Crystal, Space group, System, Method, Remark, Theoretical energy gap [eV], experiment
CuC2N3 (copper(I) dicyanamide), Cmcm, -, DD-r2SCANH with spin-orbit coupling, -, 4.1, -
double perovskite barium magnesium tungstate, Fm-3m, -, DD-r2SCANH with spin-orbit coupling, -, 5.2, -
SmCuO2, R-3m, -, DFT-HSE06, 4f levels left out, 3.8, -
Hg3Cd8FeTe12, P1, -, DFT-HSE06, -, 1.3, -
Sr2Sc2O5, C2/m, -, DFT-HSE06, -, 5.3, -
TlLaTe4, P4/nbm, -, DFT-HSE06, -, 0.8, -
Ag2HgSnSe3S, P1, -, DFT-HSE06, -, 1.0, -
Pb16FeZr15O48, P1, -, DFT-r2SCAN, -, 1.2, -
NaSr7Sn8F48, Fm-3m, -, r2SCAN0, -, 0.0, -
Rh2Si, Pnma, -, DFT-HSE06, -, 0.0, -
YIrGe, Pnma, -, DFT-HSE06, -, 0.0, -
LiAs (lithium monoarsenide), P21/c, -, DFT-r2SCAN, -, 0.7, -
MgVO3, Cmcm, -, r2SCAN+U, -, 2.5, -
Ba6Al2O8(O2), I4/m, -, r2SCAN+rVV10, -, 2.6, -
ZnAs2 (zinc diarsenide), P43212, -, DFT-HSE06, -, 1.8, ZnAs2 (P21/c): band gap = 0.92 eV
Pr7TiNi8Bi8, F-43m, -, DFT-HSE06, 4f levels left out, 0.0, -
Sr24Ca7HgO32, R3m, spin-unpolarized, PBE0, -, 3.7, -
β-silver orthovanadate, -, -, DFT-HSE06, -, 2.1, -
TaNi6Al, P63/mmc, -, DFT-r2SCAN, -, 0.0, -
Mg2IrAl3, P63/mmc, -, DFT-r2SCAN, -, 0.0, -
Ca8Mg8(NO4)(AsO4)7F8, C2, -, r2SCANh, -, 5.8, -
Ag3P11, Cm, -, DFT-HSE06, -, 1.4, -
TiSn2O4, P42/mbc, -, DFT-r2SCAN, -, 1.2, "optical gap = 1.5 eV (roughly, the onset of the photovoltage, at an unstated temperature, by surface photovoltage spectroscopy, on a powder)"
Zr3P, P42/n, -, DFT-PBEsol, -, 0.0, -